DFT results

Calculations on tetragonal Ge2Se3Sn2Te in P4/mmm (at 1 GPa) with DFT (r2SCAN) yield a volume per atom of 25.6 Å³/atom.

With SevenNet-0 (machine-learned potential), we obtain for Nb2OC in Imm2 a volume per atom of 11.5 Å³/atom.

Calculations on orthorhombic BiSbSe3 in Immm with PET-OMAD-S (machine-learned potential) yield a volume per atom of 26.2 Å³/atom.

With DFT-PBE, we obtain for CuIn in Pm-3m a volume per atom of 17.9 Å³/atom.

Calculations on hexagonal AgBC in P6_3/mmc with DFT-PBEsol yield a volume per atom of 10.0 Å³/atom.

Calculations on orthorhombic Ti-Mn-Co compound Ti2MnCo3 in Pmma with DFT-PBE yield a volume per atom of 12.8 Å³/atom.

With DFT (r2SCAN), we obtain for trigonal Al2AsSb in P3m1 a volume per atom of 26.1 Å³/atom.

With DFT-PBEsol, we obtain for monoclinic chromium titanium sulfide Cr2TiS4 in C2/m (under uniaxial strain of +2% in the [001] direction) a volume per atom of 16.1 Å³/atom.

Calculations on normal spinel magnesium orthotitanate with PET-OMat-S+D3(BJ) (machine-learned potential) yield a volume per atom of 10.6 Å³/atom.

With DFT-PBEsol, we obtain for trigonal lithium aluminum disulfide (LiAlS2) in P3m1 ((0001) biaxial strain, ε = +1.5%) a volume per atom of 19.8 Å³/atom.

With DFT-PBE, we obtain for cubic CGe3Si4 in P-43m (under uniaxial strain of -1% in the [111] direction) a volume per atom of 18.5 Å³/atom.

With LAK, we obtain for AgMg in R-3m a volume per atom of 19.8 Å³/atom. In experiments on AgMg (Pm-3m), the volume is 18.16 Å³/atom (diffraction).

Calculations on rhombohedral silver niobium sulfide AgNbS3 in R3c with DFT-PBEsol yield a volume per atom of 19.6 Å³/atom.

With DFT-PBE, we obtain for AlB2-type magnesium diboride a volume per atom of 9.6 Å³/atom. In the lab, it shows a volume of 9.68 Å³/atom (diffraction).

With DFT-PBEsol, we obtain for In2GaAlN4 in P3m1 (-0.5% biaxial strain in the (0001) plane) a volume per atom of 13.1 Å³/atom.

With DFT-PBE, we obtain for tetragonal silver aluminum indium telluride Ag2AlInTe4 in I-4 a volume per atom of 33.0 Å³/atom.